Simulation summary

Crystal & Symmetry & System & Theory & Remark & Result & measured \\
\hline
In1 Pd3 Y2 & No. 123 & - & OFR2 & - & volume 19.7 Å³ per atom & - \\
Nb1 Si4 Ta5 & No. 83 & - & optPBE-vdW & - & density of states within about 0.2 eV of the Fermi level 0.603 states/eV per atom & - \\
Pd2Si3 & P63/mmc & - & DFT-HSE06 & - & lowest optical phonon at the zone centre (negative if imaginary) -28.20 cm⁻¹ & - \\
Hf3Cr2In3 & Immm & - & DFT-r2SCAN & not the ground state & volume 19.8 Å³ per atom & - \\
SrSi2-type BaSi2 & - & - & DFT (LDA) & - & volume 24.3 Å³ per atom & BaSi2 (P-3m1): volume 25.20 Å³/atom (diffraction) \\
Pd6 Ti1 Y2 & No. 191 & - & DFT-HSE06 & doubtful & density of states within about 0.2 eV of the Fermi level 0.476 states/eV per atom; largest spin moment on one atom 1.121 μB & - \\
As2 Li3 Y1 & No. 164 & - & HSE12 & - & mean electron effective mass 0.32 electron masses & - \\
NaGaW2O8 & P-3m1 & - & DFT-PBEsol & - & elastic Debye temperature 260.9 K & - \\
C5H12N2S & No. 14 & under 2 GPa pressure & HSEsol & doubtful: the result may have an error that comes from the set-up or the analysis & mean electron effective mass 3.67 electron masses & - \\
Co2 Cu3 Ni2 & No. 44 & - & DFT (LDA) & - & computed band gap 0.00 eV & - \\
Mg2V2O7 & P-1 & - & PET-OMAD-S (machine-learned potential) & - & volume 12.1 Å³ per atom & volume 12.13 Å³/atom (diffraction) \\
Ag2 Ba1 Hf1 S2 Se1 Te1 & No. 1 & - & EV93 & doubtful & hole mass (harmonic mean over directions) 0.783 m_e & - \\
Cs2 Te3 & No. 36 & +1% uniaxial strain parallel to [100] & DFT-PBEsol & - & volume 42.8 Å³ per atom & - \\
Lu2 O7 Ta1 Y1 & No. 63 & - & DFT-r2SCAN & - & formation energy -3.73 eV per atom & - \\
N4 Ti3 V2 & No. 12 & under 12 GPa pressure & HISS & - & computed band gap 0.00 eV & - \\
Ba2CaNbS6 & C2/m & at 4 GPa & DFT-r2SCAN & - & volume 24.2 Å³ per atom & - \\
Ni1 Ru2 Si2 & No. 107 & - & revTPSS & doubtful: the average over energy may be far from the value at the Fermi level itself, and can even change the other way & density of states within about 0.2 eV of the Fermi level 0.783 states/eV per atom & - \\
Au1 Sc1 Se2 & No. 156 & in the AgScSe2 lattice & DFT-HSE06 & - & computed smallest direct gap 1.615 eV; hole mass (harmonic mean over directions) 0.323 m_e & - \\
Fe2 Ge1 Ni3 & No. 164 & under 3 GPa pressure & DFT-r2SCAN & - & density of states within about 0.4 eV of the Fermi level 0.678 states/eV per atom; spin polarisation near the Fermi level -48.58 %; largest spin moment on one atom 2.930 μB & - \\
As1 Pd1 Rh1 & No. 129 & -0.8% uniaxial strain parallel to [100] & vdW-DF-cx & - & density of states within about 0.2 eV of the Fermi level 0.147 states/eV per atom & - \\
O12 W1 Y6 & No. 148 & +2% uniaxial strain parallel to [0001] & DFT-HSE06 & - & lattice constant a 9.693 Å; lattice constant c 9.493 Å; density 5.865 g/cm³; mean distance to the nearest neighbour 2.089 Å; shortest distance from Y to its first shell of neighbours 2.179 Å; longest distance from Y to its first shell of neighbours 2.681 Å & unstrained O12 W1 Y6 (Fm-3m): density 6000 kg/m³; unstrained O12 W1 Y6 (R-3): a = 9.755, c = 9.313 Å (powder X-ray diffraction) \\
Sr4MgS5 & I4/mmm & - & OFR2 & - & mean electron effective mass 0.46 electron masses & - \\
Ga5 In1 P6 & No. 25 & [100]–[010] shear strain: +2.25% & DFT-PBEsol & doubtful: the k-points may have missed a band edge, or a crossing of bands & mean electron effective mass 0.19 electron masses & - \\
TaW4Mo5 & P4/mmm & - & DFT-r2SCAN & doubtful: two programs disagree under PBEsol & reflectance at 589 nm 55.10 %; refractive index at 589 nm 3.597; extinction coefficient at 589 nm 3.303; extinction coefficient at 193 nm 3.425 & - \\
CuGa4MnSe8 & R3m & - & DFT-PBEsol & - & formation energy -0.43 eV per atom & - \\
Ni1 P1 Sb1 Zr2 & No. 194 & - & LAK & - & density of states within about 0.2 eV of the Fermi level 0.585 states/eV per atom & - \\
W2S2TeSe & Imm2 & - & PET-MAD-S 1.6 (machine-learned potential) & - & lowest optical phonon at the zone centre (negative if imaginary) 82.37 cm⁻¹ & - \\
C3H6O & No. 14 & under 6 GPa pressure & rVV10 & doubtful & mean electron effective mass 2.67 electron masses & - \\
K3 Se1 Ta1 Te3 & No. 8 & Cm ordering, 50% unlike pairs & DFT-PBEsol & - & volume 36.0 Å³ per atom & - \\
C9H8BrNO & P-1 & at 2 GPa & HSE06+D3(BJ) & - & computed band gap 3.95 eV & - \\
Pd2AuTe6 & P-31m & P-31m order with 67% unlike pairs & DFT-r2SCAN & - & density of states within about 0.4 eV of the Fermi level 0.488 states/eV per atom & - \\
Cu4 Mo1 Pt5 & No. 123 & -1% isotropic strain within the (001) plane & SevenNet-0 (machine-learned potential) & - & volume 14.2 Å³ per atom & - \\